Simulation summary

Ga4GeSb2Se [I-42m] was studied in r²SCAN and r²SCAN+rVV10, where its high-frequency dielectric constant ε∞ equals 14.4, its ε0 − ε∞ equals 2.72, its refractive index (RI) equals 3.80, its birefringence equals 0.051, its below-gap reflectance equals 0.340 and its electronic polarizability equals 40.6 Å³ per formula unit.

Within r²SCAN+U, kotoite-type Mn3B2O6 is found to have a specific heat c at room temperature of 0.670 J g⁻¹ K⁻¹.

Within r²SCAN, SnGeSi2 [I-42d] is found to have a mean LO phonon frequency ωLO of 26 meV.

tetragonal TbIr2Ge2 (terbium iridium germanide) [P4/nmm, No. 129] was studied in r²SCAN, where its Tb c-axis RMS displacement at 298 K equals 0.090 Å, its √⟨u_⊥c²⟩ of Tb at 298 K equals 0.090 Å, its Ir c-axis RMS displacement at 298 K equals 0.075 Å, its √⟨u_⊥c²⟩ of Ir at 298 K equals 0.077 Å, its Ge c-axis RMS displacement at 298 K equals 0.084 Å and its √⟨u_⊥c²⟩ of Ge at 298 K equals 0.078 Å.

Within r²SCAN+rVV10 and r²SCAN, monoclinic Ag2BaGeSe2S2 [C2, No. 5] (remark: signs depend on the cell's orientation) is found to have an e34 of -0.09 C m⁻² and an e36 of -0.16 C m⁻².

Within r²SCAN, CaAg8Zn4 [I4/mmm] is found to have a phonon energy ħω below which 50% of the resistivity ρ(77 K) arises of 9.8 meV.

Within r²SCAN+SOC, mobile electrons in orthorhombic RuAsP [Pmn2_1, No. 31] (remark: The undoped crystal's own electrons and holes change the coefficient by 10 μV/K or more up to 10¹⁸ per cm³ at 600 K and up to 10¹⁹ at 900 K, and the second set's often at heavier doping and lower temperature too. Those values, of which some even have their sign reversed, hang on the gap, and on giving electrons and holes the same relaxation time. r2SCAN usually makes a gap too narrow. HSE06 gives these bands a gap of 0.98 eV) is found to have a peak τ-scaled power factor σS²/τ at 600 K under the constraint abs(S) ≥ 100 μV K⁻¹ of 26 ×10¹⁰ W/(m K² s).

Within r²SCAN+SOC, p-type carriers in monoclinic Cs2NaVO4 (cesium sodium vanadium oxide) [P2_1/m, No. 11] (remark: The holes are so heavy that they may hop rather than move in bands, which the calculation assumes) is found to have a peak relaxation-time-normalized power factor at room temperature of 14 ×10¹⁰ W/(m K² s), a peak relaxation-time-normalized power factor at 600 K of 16 ×10¹⁰ W/(m K² s) and a peak relaxation-time-normalized power factor at 900 K of 14 ×10¹⁰ W/(m K² s).

Within r²SCAN, δ′-SrSiO3 is found to have a calculated Eg (direct) of 5.50 eV.

Within r²SCAN, trigonal Y2ScN3 (yttrium scandium nitride) [P-3m1, No. 164] is found to have an enthalpy of formation of -1.98 eV per atom.

Within HSE06+SOC, electrons in Ga2SbP [P-4m2] is found to have a 600 K Seebeck coefficient when doped to 1e+18 carriers per cubic centimeter of -414 μV/K, a 600 K Seebeck coefficient when doped to 1e+19 carriers per cubic centimeter of -239 μV/K and a 600 K Seebeck coefficient when doped to 1e+20 carriers per cubic centimeter of -110 μV/K.

Within HSE, mobile electrons in tetragonal TbAgSe2 (terbium silver selenide) [I4_1md, No. 109] is found to have a peak τ-scaled power factor σS²/τ at room temperature under the constraint abs(S) ≥ 100 μV K⁻¹ of 1.9 ×10¹⁰ W/(m K² s) and a peak τ-scaled power factor σS²/τ at 600 K under the constraint abs(S) ≥ 100 μV K⁻¹ of 33 ×10¹⁰ W/(m K² s).

rhodochrosite (MnCO3) [R-3c, No. 167] was studied in r²SCAN+U, where its centroid of the Mn-projected phonon DOS equals 182 cm-1, its centroid of the C-projected phonon DOS equals 1011 cm-1 and its centroid of the O-projected phonon DOS equals 518 cm-1.

Within r²SCAN, CsW2O6 [Fd-3m] is found to have an enthalpy of formation of -2.35 eV per atom.

orthorhombic CuYBaTe2Se [Cmcm, No. 63] (absolute temperature 300 K) was studied in r²SCAN+rVV10, where its frequency at 50% cumulative lattice thermal conductivity for 100 nm grains equals 43 cm-1 and its frequency at 90% cumulative lattice thermal conductivity for 100 nm grains equals 118 cm-1.

Within r²SCAN, hexagonal BaMg2 intermetallic [P6_3/mmc, No. 194] is found to have a centroid of the Ba-projected phonon DOS of 62 cm-1 and a centroid of the Mg-projected phonon DOS of 151 cm-1.

tetragonal ErCrO4 (erbium chromium oxide) [I4_1/a, No. 88] was studied in r²SCAN+U, where its per-axis rms displacement of Er atoms from equilibrium at 0 K equals 0.030 Å, its per-axis rms displacement of Cr atoms from equilibrium at 0 K equals 0.037 Å and its per-axis rms displacement of O atoms from equilibrium at 0 K equals 0.056 Å.

orthorhombic Ca2AgSi3 (calcium silver silicide) [Fmmm, No. 69] was studied in r²SCAN+SOC (remark: The undoped crystal's own electrons and holes change the coefficient by 10 μV/K or more up to 10²¹ per cm³ at 300 K, up to 10²¹ at 600 K and up to 10²¹ at 900 K, and the second set's often at heavier doping and lower temperature too. Those values, of which some even have their sign reversed, hang on the overlap, and on giving electrons and holes the same relaxation time. r2SCAN can close a real gap. HSE06 gives these bands no gap), where its intrinsic conductivity normalised by the relaxation time τ at room temperature equals 76 ×10¹⁸ per Ω m s, its intrinsic conductivity normalised by the relaxation time τ at 600 K equals 76 ×10¹⁸ per Ω m s and its intrinsic conductivity normalised by the relaxation time τ at 900 K equals 78 ×10¹⁸ per Ω m s.

Within r²SCAN, monoclinic InAl2N3 (indium aluminum nitride) [Cc, No. 9] (absolute temperature 600 K) is found to have a lattice thermal conductivity along the a axis within a single 100 nm grain of 11 W/(m K), a grain-interior phonon thermal conductivity parallel to b at 100 nm grain size of 8.6 W/(m K) and a grain-interior phonon thermal conductivity parallel to c at 100 nm grain size of 12 W/(m K).

orthorhombic NaP (sodium phosphide) [P2_12_12_1, No. 19] was studied in r²SCAN (remark: signs depend on the cell's orientation), where its r41 (ionic) equals 0.76 pm/V, its r63 (ionic) equals 0.27 pm/V and its r52 (ionic) equals -0.04 pm/V.

Within r²SCAN+rVV10, orthorhombic PbO is found to have a mean atomic volume of 19.2 Å3/atom. When it is measured, the volume is 19.30 Å³/atom (diffraction).

monoclinic Nb2Ca2O7 was studied in r²SCAN, where its u_rms(Ca) along a at 298 K equals 0.081 Å, its root-mean-square displacement of calcium atoms along b at 298 K equals 0.083 Å, its Ca c-axis RMS displacement at 298 K equals 0.100 Å, its u_rms(Nb) along a at 298 K equals 0.060 Å, its root-mean-square displacement of niobium atoms along b at 298 K equals 0.063 Å and its Nb c-axis RMS displacement at 298 K equals 0.064 Å.

hexagonal BaMnCO3F2 [P6_3/m, No. 176] (absolute temperature 300 K) was studied in r²SCAN+U, where its median phonon mean free path for heat conduction equals 6.4 nm, its median phonon group velocity (heat-carrying modes) equals 2.4 km/s and its τ_median of heat-conducting phonons equals 2.6 ps.

Mobile electrons in cubic SmBi intermetallic [Fm-3m, No. 225] was studied in HSE, where its peak relaxation-time-normalized power factor at room temperature equals 0.98 ×10¹⁰ W/(m K² s), its peak relaxation-time-normalized power factor at 600 K equals 3.8 ×10¹⁰ W/(m K² s) and its peak relaxation-time-normalized power factor at 900 K equals 8.4 ×10¹⁰ W/(m K² s).